Computed values

Compound	Symmetry	System	Functional	Remark	Result	experiment
In2AsP	P-4m2	-1.2% biaxial strain in the (001) plane	GFN1-xTB (tight binding)	-	softest optical mode frequency at q = 0 (negative if unstable) 29.71 cm^-1	-
hexagonal lanthanum oxysulphide	-	+1.2% isotropic strain within the (11-20) plane	optB88-vdW	-	softest optical mode frequency at q = 0 (negative if unstable) 99.83 cm^-1	-
lead zirconate titanate 50/50	No. 123	-	SevenNet-l3i5 (machine-learned potential)	-	softest optical mode frequency at q = 0 (negative if unstable) -250.9 cm^-1	-
Mg2O3Zn	No. 164	-1% strain applied along the [0001] axis	SevenNet-0 (machine-learned potential)	-	softest optical mode frequency at q = 0 (negative if unstable) 137.7 cm^-1	-
HfO6Pb2Zr	No. 8	-	PBE	-	softest optical mode frequency at q = 0 (negative if unstable) 30.43 cm^-1; average high-frequency dielectric constant 5.820; direction-averaged n(0) 2.413	-
Al5GaP6	P31m	+1.6% biaxial strain in the (0001) plane	PET-MAD-S 1.6 (machine-learned potential)	-	softest optical mode frequency at q = 0 (negative if unstable) 105.4 cm^-1	-
SSeW	No. 6	-1.2% isotropic strain within the (001) plane	PBE+D3(BJ)	-	softest optical mode frequency at q = 0 (negative if unstable) 27.85 cm^-1	-
RbSbF6	R-3	-	SevenNet-l3i5 (machine-learned potential)	-	softest optical mode frequency at q = 0 (negative if unstable) 48.34 cm^-1	-
MnOSrTe	No. 63	-	CHGNet 0.3.0 (machine-learned potential)	doubtful: it relaxed to a cell whose proportions differ from the given one's by over 8%	softest optical mode frequency at q = 0 (negative if unstable) -37.71 cm^-1	-
BaO6SrZr2	No. 225	-	LDA	-	softest optical mode frequency at q = 0 (negative if unstable) -157.8 cm^-1	-
B1 titanium(IV) carbide	-	-1% strain applied along the [001] axis	MEAM (force field)	-	softest optical mode frequency at q = 0 (negative if unstable) 682.6 cm^-1	-
hexagonal diamond (carbon)	-	-	PBE	-	softest optical mode frequency at q = 0 (negative if unstable) 535.1 cm^-1	-
β-quartz germanium(IV) oxide	-	-	PBEsol	-	softest optical mode frequency at q = 0 (negative if unstable) -110.9 cm^-1; average high-frequency dielectric constant 2.776	GeO2 (P42/mnm): electronic permittivity 4.1 (in the basal plane)
CdSeSnTe	No. 123	in the unit cell of SnGeSeTe	PET-OMAD-S (machine-learned potential)	-	softest optical mode frequency at q = 0 (negative if unstable) -43.33 cm^-1	-
NbO6ScSr2	No. 15	-	SevenNet-l3i5+D3(BJ) (machine-learned potential)	-	softest optical mode frequency at q = 0 (negative if unstable) -69.72 cm^-1	-
Sb2SnTe4	-	atomically thin sheet, +1.2% in-plane biaxial strain	PBE	-	softest optical mode frequency at q = 0 (negative if unstable) 29.74 cm^-1	-
potassium magnesium hydride	No. 221	+1.5% isotropic strain within the (001) plane	r2SCAN	-	softest optical mode frequency at q = 0 (negative if unstable) 188.2 cm^-1	-
N6TaW5	No. 8	-	PET-OMat-S (machine-learned potential)	-	softest optical mode frequency at q = 0 (negative if unstable) 81.12 cm^-1	-
Ca3O9Sn2Zr	No. 65	-	MACE-MPA-0 (machine-learned potential)	-	softest optical mode frequency at q = 0 (negative if unstable) -179.6 cm^-1	-
cubic perovskite barium metatitanate	-	+2% isotropic strain within the (001) plane	PET-OMat-S (machine-learned potential)	-	softest optical mode frequency at q = 0 (negative if unstable) -319.2 cm^-1	-
HfS3Se3W2	-	atomically thin sheet, +0.5% in-plane biaxial strain	SevenNet-0 (machine-learned potential)	-	softest optical mode frequency at q = 0 (negative if unstable) 51.26 cm^-1	-
CdN2V	No. 166	-	MACE-MPA-0 (machine-learned potential)	-	softest optical mode frequency at q = 0 (negative if unstable) -158.9 cm^-1	-
CdHgSeTe	Pmm2	-	PBE	-	softest optical mode frequency at q = 0 (negative if unstable) 23.32 cm^-1	-
CN2Ta2W	No. 156	-	SevenNet-l3i5 (machine-learned potential)	-	softest optical mode frequency at q = 0 (negative if unstable) 95.36 cm^-1	-